DFT results

We ran LDA on delta-gallium selenide in P63mc (+2% strain along [1-100], no Poisson relaxation) and found that its calculated E_g is 0.60 eV. In the lab, GaSe (P63mc) shows a band gap of 3.0 eV (film, 2 layers, 77 K, scanning tunnelling spectroscopy).
When In3Ga3P4Sb2 in P3m1 (sheared by +4.5% between the [11-20] and [1-100] axes) is calculated with LDA, the calculated E_g is 0.00 eV.
We ran HSE12s on In2Sc3P3N2 in C2/m and found that its calculated E_g is 0.00 eV.
We ran r2SCAN+D3(BJ)-ATM on thallium(I) orthoborate in P63/m and found that its calculated E_g is 1.65 eV.